Simulation summary

Within LDA, Mg<sub>2</sub>PbCl<sub>6</sub> [P-31m] ((0001) biaxial strain, ε = +1.5%) (remark: doubtful) is found to have a hole effective mass (harmonic mean over directions) of 1.229 m₀.
Within PET-OMAD-S (machine-learned potential), Ga5Al3Sb8 [R3m] is found to have a V/N of 28.7 Å^3/atom.
Within GGA-PBEsol, NaCuH2S2 [Pm] is found to have an electron band mass of 0.32 m₀.
IrCo<sub>6</sub>Ni<sub>5</sub> [Cmmm] was studied in HISS, where its net magnetic moment μ equals 1.38 Bohr magnetons per atom.
Within PBEsol+DMFT, ZnCuAl<sub>4</sub>O<sub>8</sub> [F-43m] (under 8 GPa) is found to have a largest persistent d-electron local moment in the paramagnet of 0.943 μ_B and a largest instantaneous d-shell moment m<sub>inst</sub> of 0.974 μ_B.
Within SevenNet-l3i5 (machine-learned potential), TiCo<sub>6</sub>Al<sub>6</sub> [Immm] is found to have a V/N of 12.8 Å^3/atom.
Within r²SCAN, NbTi<sub>2</sub>Si<sub>2</sub>C<sub>5</sub> [P3m1] is found to have a bulk modulus K of 189 GPa.
Within HSE06, TaRh<sub>4</sub>Al<sub>5</sub> [P4/mmm] is found to have a calculated energy band gap of 0.00 eV.
Cr<sub>2</sub>Rh<sub>2</sub>C [R-3m] was studied in AM05, where its density of states within about 0.2 eV of the Fermi energy equals 0.898 states/eV per atom.
Fe14AlSn [Cmmm] (+2% biaxial strain in the (010) plane, other dimensions held) was studied in HSE06, where its net magnetic moment μ equals 2.39 Bohr magnetons per atom.
Within MACE-MPA-0 (machine-learned potential), Ba2Ti2O5 [Pmmm] is found to have a G<sub>H</sub> of 76.72 GPa, a VRH Young's modulus of 191.9 GPa, a ν<sub>VRH</sub> of 0.251, a polycrystalline longitudinal elastic wave velocity v<sub>l</sub> of 6.403 km s⁻¹, a v<sub>t</sub> (polycrystal) of 3.694 km s⁻¹ and a Debye temperature derived from elastic moduli of 497.6 K.
In experiments on unstrained Sr2FeTaO6 (P21/c), the volume is 12.57 Å³/atom (diffraction). Within r²SCAN, Sr2FeTaO6 [P4/mmm] (+3% biaxial strain in the (001) plane) is found to have a V/N of 13.2 Å^3/atom.
MgIrNiGa [F-43m] was studied in HSE06, where its V/N equals 13.5 Å^3/atom.
Ba4Hf3O10 [I4/mmm] (-1% uniaxial strain along [001]) was studied in HSE06, where its unit-cell parameter a equals 4.165 Å, its unit-cell edge length c equals 29.73 Å, its crystallographic density D<sub>x</sub> equals 8.014 g/cc, its average nearest-neighbor distance equals 2.232 Å, its shortest center-to-vertex distance in the O coordination polyhedron equals 2.051 Å and its longest O bond length in the first coordination shell equals 2.088 Å.
Within SOGGA, ZrAg<sub>2</sub>Ga [Fm-3m] is found to have a density of states within about 0.2 eV of the Fermi energy of 0.326 states/eV per atom and an avg. Fermi velocity v<sub>F</sub> of 7.144 10⁵ m/s.
Within HSE06, ordered Tl<sub>2</sub>S<sub>0.5</sub>Se<sub>0.5</sub> [C2/m] ((010) biaxial strain, ε = -0.8%) is found to have a density of states within about 0.2 eV of the Fermi energy of 0.042 states/eV per atom.
C<sub>18</sub>H<sub>10</sub>Cl<sub>2</sub>O<sub>2</sub>Te<sub>2</sub> [P2<sub>1</sub>/c] was studied in rVV10, where its V/N equals 12.1 Å^3/atom.
Cd<sub>2</sub>Hg<sub>2</sub>ZnSe<sub>5</sub> [I-4m2] was studied in HSE06, where its calculated minimum direct band gap equals 0.791 eV.
In<sub>2</sub>Te [Cmcm] (under 1 GPa) was studied in LDA, where its density of states within about 0.2 eV of the Fermi energy equals 0.426 states/eV per atom.
Within HSE06, Pt<sub>2</sub>Sn [P6<sub>3</sub>/mmc] is found to have a calculated energy band gap of 0.00 eV.
Within PET-OMat-S+D3(BJ) (machine-learned potential), helium [Fm-3m] is found to have a V/N of 11.2 Å^3/atom.
K<sub>2</sub>PbI<sub>4</sub> [Imma] was studied in GGA-PBEsol, where its calculated minimum direct band gap equals 1.057 eV.
Zn<sub>4</sub>HgSeTe<sub>4</sub> [P1] ((001) biaxial strain, ε = +2.4%) was studied in Stillinger-Weber (force field), where its energy difference ΔE with respect to the unstrained lattice equals 7.998 meV per atom and its mean in-plane stress (negative in compression) equals 1.887 GPa.
Hf<sub>3</sub>VCo<sub>4</sub> [P4/mmm] ((001) biaxial strain, ε = -2%) was studied in HISS, where its net magnetic moment μ equals 0.63 Bohr magnetons per atom.
Within r²SCAN, K<sub>2</sub>GeCl<sub>6</sub> [I4/m] is found to have a V/N of 25.9 Å^3/atom.
La<sub>6</sub>GaPb<sub>2</sub> [Amm2] was studied in SevenNet-l3i5 (machine-learned potential) (remark: doubtful: it relaxed to a cell whose proportions differ from the given one's by over 8%; without LO-TO splitting), where its highest Γ-point phonon frequency equals 141 cm^-1.
Sn<sub>2</sub>C<sub>3</sub> [Imma] was studied in optB88-vdW (remark: doubtful: it includes the strain energy of another functional's geometry), where its heat of formation equals 1.12 eV per atom.
Within HSE06, Ba<sub>4</sub>PtAg [C2/m] is found to have a V/N of 50.2 Å^3/atom.
Cd<sub>5</sub>Be<sub>3</sub>S<sub>7</sub>Te [Cm] (uniaxial [010] strain of -3%) was studied in r²SCAN, where its V/N equals 21.4 Å^3/atom.
Within GGA-PBEsol, BaMgIn3 [I-4m2] (-0.75% uniaxial strain along [100]) is found to have a V/N of 28.2 Å^3/atom.
Al2B2NAs3 [Amm2] (on the lattice of Ga2B2NAs3) was studied in r²SCAN, where its average nearest-neighbor distance equals 1.994 Å and its avg. 1NN shell distance (Al site) equals 1.907 Å.
Ag<sub>3</sub>Cu<sub>2</sub>NiSn<sub>2</sub> [R3m] was studied in PET-OMat-S (machine-learned potential), where its lowest q = 0 optical phonon frequency ν<sub>opt</sub> (minus sign if imaginary) equals 25.05 cm^-1.